* tetragonal perovskite barium metatitanate, at 5 GPa: PBE volume 13 Å³/atom; vs lab value: BaTiO3 (P4mm) at ambient pressure: volume = 12.85 Å³/atom (diffraction)
* AlIn3P4 (#38), -2% uniaxial strain along [010]: PET-MAD-S 1.6 (machine-learned potential) volume 24 Å³/atom
* AgTe (#216): PBE volume 32 Å³/atom; vs lab value: AgTe (Pnma): volume = 25.74 Å³/atom (diffraction)
* IrMn3Ba2 (#40): PBE volume 24 Å³/atom
* VCuS2 (#164): PET-OMat-S (machine-learned potential) (remark: not the ground state) volume 15 Å³/atom
* Ge3Si (#115): r2SCAN volume 22 Å³/atom
* WSnS4 (#10), at 2 GPa: rev-vdW-DF2 volume 20 Å³/atom
* SnSiGe2 (#156), P3m1 order with 33% unlike pairs: GFN1-xTB (tight binding) volume 26 Å³/atom
* Li4V5O12 (P-3): PBE+U volume 10 Å³/atom
* Ni3Sn2Sb2 (C2/m), +3% uniaxial strain along [001]: MACE-MPA-0 (machine-learned potential) volume 19 Å³/atom
* GaPd3Pb2 (#166): PET-MAD-S 1.6 (machine-learned potential) volume 19 Å³/atom
* Au2InGaO4 (C2/m), -2% uniaxial strain along [001]: r2SCAN volume 13 Å³/atom